First-principles data

Q: What does DFT (PBEsol) give for Cu2ZnSiS4 (space group Pmn21) (+0.75% uniaxial strain along [001])?
A: The calculated energy band gap is 1.36 eV.
Experimentally, unstrained Cu2ZnSiS4 (orthorhombic wurtz-stannite, Pmn21) has an optical gap of 3.25 eV (optical band edge).

Q: What does HSE06+D3 give for ordered Ga0.875Al0.125Te0.25Se0.75 (space group P3m1, no. 156) (at 2 GPa)?
A: The calculated Eg (direct) is 1.603 eV.

Task: estimate the GLLB-SC result for CdSiAsP (space group I2_12_12_1, no. 24).
Answer: calculated Eg (direct) 2.146 eV

Q: What does HLE16 give for ordered Hg0.25Zn0.75Se0.125S0.125Te0.75 (space group Cm, no. 8)?
A: The calculated Eg (direct) is 1.018 eV.

Q: What does LDA+SOC give for PdRb2H6 (space group Fm-3m, no. 225) (+1% biaxial strain in the (001) plane)?
A: The E_strained − E_unstrained is 0.277 meV per atom and the mean in-plane normal stress in the tension-positive convention is 0.280 GPa.

Task: estimate the rev-vdW-DF2 result for Ti2PtSe2Te4 (space group P-6m2, no. 187).
Answer: formation energy per atom -0.38 eV per atom

Q: What does MACE-MPA-0+D3(BJ) (machine-learned potential) give for ZnInPS (space group R3m)?
A: The compression modulus is 68 GPa.

Task: estimate the PET-OMAD-S+D3(BJ) (machine-learned potential) result for C8H6O4 (space group P-1, no. 2).
Answer: atomic volume 9.2 Å^3/atom
When it is measured, the volume is 9.85 Å³/atom (298 K, diffraction).

Task: estimate the DFT (PBEsol) result for HgAt2 (space group I-42d, no. 122).
Answer: wavenumber of the lowest-lying optical phonon at the Brillouin zone centre (negative if imaginary) 17.95 cm-1

Task: estimate the LAK result for WO3 (space group P-421m) (+1% biaxial strain in the (110) plane) (remark: doubtful).
Answer: orientationally averaged effective hole mass (harmonic average) 1.675 m₀

Q: What does DFT (r2SCAN) give for CuPtPTe2 (space group Cmc2_1, no. 36)?
A: The atomic volume is 21.6 Å^3/atom.

Q: What does HISS give for Pt3TaTeSe7 (space group Pm)?
A: The calculated energy band gap is 0.00 eV.

Task: estimate the OFR2 result for Ag3Pt2 (space group I4/mmm, no. 139) (on the lattice of Pt2Pd3).
Answer: density of states N(E) averaged over approximately EF ± 0.2 eV 0.409 states/eV per atom

Task: estimate the PET-OMat-S (machine-learned potential) result for SnPbTe2 (space group Pmmm, no. 47).
Answer: atomic volume 34.2 Å^3/atom

Task: estimate the hybrid DFT (HSE06) result for Sn3Si6C (space group Imm2, no. 44).
Answer: calculated energy band gap 0.00 eV

Q: What does MACE-MPA-0 (machine-learned potential) give for CoPdNi (space group Imm2) (+0.8% biaxial strain in the (001) plane)?
A: The E_strained − E_unstrained is 1.537 meV per atom and the mean in-plane normal stress in the tension-positive convention is 2.417 GPa.